Sr2HfS4 [I-42d] by HSE -> calculated E_g 2.26 eV
Cd2Mn3O8 [C2/m] by r²SCAN -> net magnetic moment μ 0.00 μB per atom
B7C6N7 [R3m] by r²SCAN -> net magnetic moment μ 0.00 μB per atom
FeGeAs [Pmn21] by r²SCAN -> stabilization energy of the best altermagnetic state over the best non-altermagnetic state -19.0 meV per magnetic atom
MnCo2Ga8 [Cmmm] by r²SCAN -> density 6.81 g cm⁻³, formation energy with respect to competing phases 38 meV/atom, cohesive energy 3.37 eV atom⁻¹, N(E_F) 0.34 per eV per atom
Cu2O(SO4) [Fddd] by HSE -> mean atomic volume 11.2 Å³ per atom; vs experiment: Cu2O(SO4) (C2/m): volume 11.94 Å³/atom (diffraction)
La2Be2GeSi [P63mc] by GGA-PBEsol -> K_0 80 GPa
SrCa4Si2 [C2/c] by r²SCAN (remark: the magnetic order is undecided) -> net magnetic moment μ 0.27 μB per atom
Y2Si2B [Amm2] by r²SCAN -> density 4.59 g cm⁻³, formation energy with respect to competing phases 72 meV/atom, cohesive energy 5.49 eV atom⁻¹, N(E_F) 0.35 per eV per atom
V2GaSn [P4/nmm] by r²SCAN -> maximum local moment m_max 1.94 μB, magnetic polarization J 0.00 T, magnitude of the spin polarisation P at the Fermi energy 0.00 %
NaCu3O4 [Pm-3n] by r2SCAN+U -> density 5.78 g cm⁻³, N(E_F) 0.187 per eV per atom
Fe15Ni17 (02-21) [R-3m] by GGA-PBEsol -> surface energy σ 2.29 J/m²
MoCo [P21/m] by GGA-PBEsol -> density 10.06 g cm⁻³, formation energy with respect to competing phases 152 meV/atom, N(E_F) 0.90 per eV per atom
BaMnSc2S5 [Cmc21] by r²SCAN -> density 3.74 g cm⁻³, formation energy with respect to competing phases 65 meV/atom, cohesive energy 5.11 eV atom⁻¹
FeAlBO4 [Pnma] by r2SCAN+U -> maximum local moment m_max 3.45 μB, magnetic polarization J 0.00 T, energy advantage of parallel spin alignment over the best alternative arrangement -11 meV per magnetic atom
Ge2TaSe4 [P3m1] by r2SCAN+rVV10 -> density 6.76 g cm⁻³, formation energy with respect to competing phases 23 meV/atom, cohesive energy 4.41 eV atom⁻¹, N(E_F) 0.31 per eV per atom
Cr5Ge [Cmmm] by r²SCAN -> net magnetic moment μ 0.00 μB per atom
Ca3Ru [Cmcm] by r²SCAN -> mean atomic volume 35.5 Å³ per atom
Ta4WFe [P-3m1] by r²SCAN -> formation enthalpy 0.09 eV atom⁻¹
NaMg5Ni2O8 [Immm] by r2SCAN+U -> mean atomic volume 9.3 Å³ per atom
LaScC2 [P-1] by r2SCAN+rVV10 -> density 5.04 g cm⁻³, formation energy with respect to competing phases 271 meV/atom, cohesive energy 6.16 eV atom⁻¹, N(E_F) 0.35 per eV per atom
Nb2Mn3Zn [P63/mmc] by r²SCAN -> formation enthalpy -0.07 eV atom⁻¹
quartz (SiO2) [P3221] by G0W0 with the Bethe-Salpeter equation (from r2SCAN) -> lowest zero-momentum exciton energy E_X (G0W0/BSE) 8.87 eV, calculated exciton binding energy E_b accounted for in the optical band gap 1.19 eV
Sc3InSe4 [P4/mmm] by r2SCAN+rVV10 (remark: the magnetic order is undecided) -> maximum local moment m_max 0.32 μB, magnetic polarization J 0.00 T, magnitude of the spin polarisation P at the Fermi energy 0.00 %, energy advantage of parallel spin alignment over the best alternative arrangement -2 meV per magnetic atom